rhombohedral P2S6Sn (R3, no. 146) by PBE0 → computed energy gap 2.98 eV [lab value: band gap 2.3 eV (layered rhombohedral R3, single crystal, UV-Vis-NIR transmission)]
CdSc2S4 (Fd-3m) by revPBE → length of lattice vector a 10.909 Å [lab value: a = 10.733 Å (spinel)]
delafossite AgInO2 (R-3m, no. 166) by B3LYP → formation energy per atom -1.17 eV atom⁻¹
triclinic BaI4O12Pd (P1, no. 1), on the r2SCAN structure by an optimally tuned hybrid with spin-orbit coupling → computed direct band gap 4.73 eV [lab value: band gap 1.97 eV (UV-vis diffuse reflectance)]
rock-salt CaTe (Fm-3m, no. 225) by optB86b-vdW → bulk modulus B0 40 GPa [lab value: bulk modulus 41.8 GPa (high-pressure X-ray diffraction)]
rock-salt EuS (Fm-3m) by r2SCAN+D4 (remark: the same as its TO mode, since it is a metal in this method) → zone-centre longitudinal optic mode frequency 201 cm-1 [lab value: zone-centre LO phonon 266.5 cm⁻¹ (cubic, IR measurement)]
monoclinic Eu2O12W3 (C2/c, no. 15) by r2SCAN+D3 → net magnetic moment μ 0.71 μ_B/atom
K2SO4 (Pnma) by HSEsol → computed direct band gap 7.34 eV
wurtzite BeO by BEEF-vdW → polycrystalline shear modulus G 159 GPa, Young's modulus (isotropic average) 380 GPa, Poisson's ratio of a randomly oriented polycrystal 0.197, c11 432 GPa, c12 112 GPa, c13 78.2 GPa [lab value: shear modulus 162 GPa (bromellite, 298 K), Young's modulus 352 GPa, Poisson's ratio 0.26 (ceramic, 99.5% BeO), C11 461 GPa (bromellite), C12 126.5 GPa (bromellite, single crystal), C13 88.48 GPa (wurtzite, single crystal, 298 K, adiabatic)]
beta-GeS2 (P2_1/c, no. 14) by DFT (r2SCAN) → energy required to separate the solid into free neutral atoms 3.64 eV atom⁻¹ [lab value: GeS2 (phase not stated): cohesive energy 3.63 eV per atom (heats of formation)]
monoclinic CdGe2Na2Se6 (Cc, no. 9) by B3LYP (remark: it relaxed far from the starting structure) → formation energy per atom -0.73 eV atom⁻¹
CTGS (Ca3Ga3O14Si2Ta) by DFT (r2SCAN) → length of lattice vector a 8.105 Å, cell parameter along the c axis 4.978 Å [lab value: a = 8.112, c = 4.986 Å (diffraction)]